When Hf₂WZr₂C₅ (space group R3̄m) (fixed Zr₂WTi₂C₅ cell) is calculated with r²SCAN, the electronic density of states near the Fermi level (within about 0.4 eV) is 0.192 states/eV per atom. As measured, unstrained Ni2SiO4 (Fd-3m) has a volume of 9.30 Å³/atom (293 K, diffraction). When Ni2SiO4 (space group Fd-3m) (-0.5% uniaxial strain along [111]) is calculated with PET-OMat-S (machine-learned potential), the average volume per atom is 10 Å3/atom. We ran PBEsol on Cu₃Ba₂O₅ (space group Cmmm) and found that its electronic density of states near the Fermi level (within about 0.2 eV) is 0.334 states/eV per atom. When NbVF6 (space group I4/mmm) (+2% biaxial strain in the (110) plane) is calculated with PBEsol, the lattice strain perpendicular to the (110) planes is -0.270 %. We ran PBEsol+DMFT on Ga₂AgMnTe₄ (space group I4̄2m) and found that its largest screened d-shell local moment in the paramagnetic phase is 3.938 μB and its maximum instantaneous local moment of a d shell is 4.006 μB. We ran PBEsol on KCO₂H (space group Cmcm) (ε_biax = +1% in the (100) plane) and found that its calculated band gap is 4.1 eV. When TiFe2Si (space group Fm-3m) is calculated with r²SCAN, the bulk modulus B is 252 GPa. We ran HSE06+D3 on Zr2Se3Te (space group C2/m) (+1% uniaxial strain along [010]) and found that its calculated band gap is 0.5 eV. We ran r²SCAN on InGa3SbAs3 (space group P1) and found that its VRH shear modulus G is 37.89 GPa, its polycrystalline Young's modulus (Hill) is 94.52 GPa, its Voigt-Reuss-Hill Poisson ratio ν_VRH is 0.247, its empirical Vickers hardness estimate is 5.721 GPa and its longitudinal sound velocity vl (polycrystalline) is 4.558 km/s. We ran LDA on Zn₆SSe₂Te₃ (space group Pm) and found that its orientationally averaged effective hole mass (harmonic average) is 0.195 m0. We ran HSE06 on HfKCs₂OF₅ (space group I4mm) and found that its average volume per atom is 20 Å3/atom. We ran PBEsol+DMFT on AgNi₃Al₄ (space group P4̄m2) (-0.8% uniaxial deformation along [001]) and found that its calculated band gap is 0.0 eV. When Pd₈Ru (space group I4/mmm) is calculated with HSE06, the formation energy per atom is -0.1 eV per atom. We ran PBEsol on MgCa₃ (space group Cmcm) (+1.5% uniaxial deformation along [001], cell otherwise fixed) and found that its calculated band gap is 0.0 eV. As measured, Ti3O (P-31c) at ambient pressure has a volume of 13.72 Å³/atom (diffraction). We ran r²SCAN on Ti₃O (space group R32) (external pressure of 2 GPa) and found that its average volume per atom is 13 Å3/atom. When PtCo3 (space group Pm-3m) (-2.4% biaxial strain in the (110) plane) is calculated with PBEsol+DMFT, the largest screened d-shell local moment in the paramagnetic phase is 0.787 μB, the maximum instantaneous local moment of a d shell is 1.631 μB and the effective mass enhancement is 2.129. We ran PBEsol on Cu₄PtNi₃ (space group P2/m) and found that its formation energy per atom is 0.0 eV per atom. When Mg2GdAg (space group I4/mmm) is calculated with LDA+U, the net magnetization is 0.0 μB per atom. We ran PBEsol on Ti8Fe2InGa5 (space group I4/mmm) and found that its average volume per atom is 15 Å3/atom. Experimentally, unstrained Bi2O2Se (I4/mmm) has a hole mass of 2.41 m_e (single crystal, longitudinal, ARPES). When Bi2O2Se (space group I4/mmm) (+0.75% uniaxial strain along [100]) is calculated with HSE06, the calculated direct band gap is 2.087 eV, the orientationally averaged effective hole mass (harmonic average) is 0.456 m0, the energy relative to the unstrained structure is 0.427 meV atom⁻¹ and the axial stress under uniaxial loading (tensile positive) is 0.983 GPa. We ran GAM on KTlAu2I4 (space group I222) (remark: doubtful: it includes the strain energy of another functional's geometry) and found that its formation energy per atom is -0.7 eV per atom. When Co₂Fe₅ (space group C2/m) (+3% uniaxial deformation along [010]) is calculated with PBEsol, the net magnetization is 2.3 μB per atom. When Ni₃Co (space group I4/mmm) is calculated with MEAM (force field), the VRH shear modulus G is 93.95 GPa, the polycrystalline Young's modulus (Hill) is 242.9 GPa, the C11 is 272.9 GPa, the C12 is 156.9 GPa, the C13 is 156.3 GPa and the C33 is 272.6 GPa. We ran r²SCAN+rVV10 on Pt₂MnSe₆ (space group C2/m) (alternating spin-up and spin-down (110) planes) and found that its highest spin moment of any atom is 3.337 μB and its energy relative to the FM-initialized state is 43.56 meV per Mn atom.